InGa2P3 (space group I-4m2), under uniaxial strain of -2.4% in the [100] direction | GFN1-xTB (tight binding) | V/N 23.2 Å^3/atom
AlB3N4 (space group Imm2) | PET-OMat-S+D3(BJ) (machine-learned potential) | V/N 10.6 Å^3/atom
chromium tribromide (space group R-3) | DFT-LDA | V/N 24.7 Å^3/atom [experiment: volume 25.74 Å³/atom (diffraction)]
Si5GeN8 (space group Pm), under biaxial strain of -0.8% in the (100) plane | SevenNet-l3i5 (machine-learned potential) | E_strained − E_unstrained 1.883 meV per atom | average in-plane stress (σxx + σyy)/2 (tensile > 0) -3.438 GPa
Hg3Bi2 (space group Pn-3m) | GGA-PBE | unit-cell edge length a 7.115 Å | ρ 9.401 g cm⁻³ | mean nearest-neighbour (NN) spacing 3.081 Å
KInTi2O6 (space group P4/mmm), at p = 5 GPa | PET-MAD-S 1.6 (machine-learned potential) | V/N 11.2 Å^3/atom
In2Al5P7 (space group R3m), on the lattice of In2Ga5P7 | GGA-PBEsol | directionally averaged hole effective mass (harmonic mean) 0.355 m₀
Hf2ZrNb2N5 (space group R3m) | r2SCAN meta-GGA (remark: doubtful: it includes the strain energy of another functional's geometry) | heat of formation -1.62 eV/atom
MgAu2 (space group Fd-3m) | GGA-PBEsol | calculated band gap 0.00 eV
FeAl (space group Pm-3m), +2% uniaxial strain along [001] | RPBE | V/N 12.3 Å^3/atom [experiment: unstrained FeAl (Pm-3m): volume 12.32 Å³/atom (diffraction)]
WSnGe2O8 (space group P2/m) | GGA-PBEsol | mean bond length between the W site and its 6 nearest neighbours 2.017 Å
Ga3ScO6 (space group Cm), -1.2% biaxial strain in the (001) plane | GFN1-xTB (tight binding) | V/N 10.6 Å^3/atom
Sn3Se4Te2 (space group P-3m1), under biaxial strain of +2% in the (0001) plane | PBE+D3(BJ) | V/N 27.0 Å^3/atom
SrTi3O6 (space group P4/mmm) | GGA-PBEsol | V/N 11.4 Å^3/atom
In2SeS (space group Amm2) | PET-OMat-S+D3(BJ) (machine-learned potential) | energy relative to the ordered Pm structure 2.939 meV per atom
PbSiGe2 (space group P3m1) | GGA-PBEsol | V/N 26.0 Å^3/atom
PbSc2ZrO6 (space group P21/c) | GGA-PBEsol | ρ 5.500 g cm⁻³ | mean nearest-neighbour (NN) spacing 2.022 Å | unit-cell edge length a 10.38 Å | cell parameter along the b axis 5.156 Å | cell length c 5.509 Å | cell angle beta (conventional cell) 97.41 °
VNb5N6 (space group P-6m2), +2% (11-20) biaxial strain, out-of-plane dimension fixed | PET-OMAD-S (machine-learned potential) | E_strained − E_unstrained 17.34 meV per atom | average in-plane stress (σxx + σyy)/2 (tensile > 0) 13.23 GPa
Pb4SnSe5 (space group I4/mmm), +2% biaxial strain in the (001) plane, other dimensions held | GFN1-xTB (tight binding) | E_strained − E_unstrained 17.04 meV per atom | average in-plane stress (σxx + σyy)/2 (tensile > 0) 5.231 GPa
In4Se3S (space group R3m) | PET-OMat-S+D3(BJ) (machine-learned potential) | C44 6.53 GPa | VRH Poisson's ratio 0.286
Na4Cr3FeO8 (space group C2) | PBE+U | magnetization M 0.12 μ_B/atom
YAlN2 (space group P-3m1) | PET-OMat-S (machine-learned potential) (remark: without LO-TO splitting) | ω_max(Γ) 655 1/cm
BSnN2Cl (space group I-4m2) | HSEsol | calculated band gap 2.08 eV
ZrPt2NiGe4 (space group Pm), uniaxial strain ∥ [010]: +2%, transverse dimensions constant | GGA-PBE | DOS near EF (about ±0.2 eV) 0.513 states/eV per atom | E_strained − E_unstrained 3.168 meV per atom | uniaxial tensile stress (negative in compression) 2.857 GPa